Calculated properties

When the (001) surface of ZrNi4As2 (space group P42/mnm) (5.6 Å film) is calculated with DFT-LDA, the density of states within about 0.2 eV of the Fermi energy is 0.887 states/eV per atom.
We ran PBE+D3 on a nanosheet of monoclinic BiSb3Te6 (space group Cm, no. 8) (3 layers thick) (remark: doubtful) and found that its electron affinity (EA) is 4.3 eV.
We ran MACE-MPA-0 (machine-learned potential) on Th2SiGeO8 (space group I-4m2) and found that its bulk modulus B is 152 GPa.
We ran GGA-PBE on the neutral P self-interstitial (P_i) in tetragonal Zn3PbSn2P6 (space group P-4m2, no. 115) (supercell of 24 atoms) and found that its calculated ε(lowest unoccupied) − ε(highest occupied) is 0.000 eV.
When the (001) surface of ZrGeO4 (space group I41/a) (10.5 Å film) is calculated with optB88-vdW, the IP is 7.6 eV.
When a Zn dopant on a Cu site (Zn_Cu) in orthorhombic CuInPI (space group I2_12_12_1, no. 24) (1 out of 8) is calculated with r²SCAN, the calculated widest band gap in the vicinity of the Fermi level is 0.545 eV and the calculated ε(lowest unoccupied) − ε(highest occupied) is 0.000 eV.
When the (0001) surface of rhombohedral Sb (space group R-3m) (7.3 Å film) is calculated with GGA-PBE, the density of states within about 0.2 eV of the Fermi energy is 0.088 states/eV per atom.
When MgZnSn2O6 (space group R3) is calculated with GGA-PBE, the V/N is 12 Å3/atom.
As measured, KO4Cl (Pnma) has a volume of 14.80 Å³/atom (120 K, diffraction). We ran GGA-PBE on orthorhombic KO4Cl (space group Pnma, no. 62) and found that its V/N is 16 Å3/atom.
We ran HSE06@PBE on the (010) surface of Ga2AlAs3 (space group Imm2) (12.1 Å film) and found that its IP is 5.5 eV.
We ran GGA-PBEsol on the (11-20) surface plane of rhombohedral ordered Ta0.5Nb0.5C (space group R-3m, no. 166) (9.4 Å thick) and found that its γ_surf is 3.5 J m⁻².
As measured, Tl2WCl6 (Fm-3m) has a = 9.87 Å (diffraction). We ran GGA-PBE on cubic Tl2WCl6 (space group Fm-3m, no. 225) and found that its a-axis lattice constant is 10.07 Å, its density is 5.234 g cm⁻³, its mean nearest-neighbor separation is 2.640 Å and its shortest interatomic distance d_min is 2.376 Å.
We ran GGA-PBEsol on a (10-10) film of TaN (about 8 Å thick, with Mo for the outermost Ta) and found that its magnetic moment per atom is 0.1 Bohr magnetons per atom.
As measured, Sn (Fd-3m) has a band gap of 0.0 eV (α, 0 K). We ran revPBE+D3(BJ) on alpha-Sn (space group Fd-3m) and found that its calculated band gap Eg is 0.0 eV.
We ran CHGNet 0.3.0 (machine-learned potential) on the (111) surface plane of L12 Ag3Mg (7.2 Å thick) and found that its γ_surf is 0.4 J m⁻².
When the (11-20) surface plane of hexagonal ordered Hf0.5Zr0.5N (space group P-6m2, no. 187) (9.5 Å thick) is calculated with DFT-LDA, the workfunction is 3.4 eV.
We ran GGA-PBE on the (110) surface plane of tetragonal NbWCr2N2 (space group P4mm, no. 99) (4.2 Å thick) (remark: doubtful) and found that its workfunction is 4.0 eV.
When a Br dopant on a Se site (Br_Se) (site 1 of 2) in monoclinic Sn4S3Se2Te3 (space group Pm, no. 6) (1 out of 4) is calculated with PBE+D3, the density of states within about 0.4 eV of the Fermi energy is 0.277 states/eV per atom.
We ran GGA-PBEsol on the (110) surface plane of tetragonal Ta2Nb3CN4 (space group I4/mmm, no. 139) (6.6 Å thick) and found that its mean nearest-neighbor separation is 2.112 Å, its height difference between the highest and lowest nuclei in the film is 4.758 Å and its shortest interatomic distance d_min is 2.021 Å.
We ran PET-MAD-S 1.6 (machine-learned potential) on cubic ordered GaAs0.75P0.25 (space group P-43m, no. 215) and found that its V/N is 22 Å3/atom.
We ran rev-vdW-DF2 on a sheet of W2Te3S (space group Cm) (2 layers) (remark: doubtful) and found that its IP is 5.0 eV.
When trigonal Li5In4 (space group P-3m1, no. 164) is calculated with r2SCAN+rVV10, the density of states within about 0.4 eV of the Fermi energy is 0.165 states/eV per atom.
When a neutral vacancy on the Nb sublattice (V_Nb) in 1T-NbS2 ((0001) biaxial strain ε = +1%, 27-atom cell, Nb-rich limit) is calculated with GGA-PBE (remark: doubtful: it includes the strain energy of another functional's geometry), the E_f is 4.1 eV.
We ran HSE06@PBE on the (100) surface of RbO (space group Immm) (12.5 Å film) and found that its IP is 3.3 eV.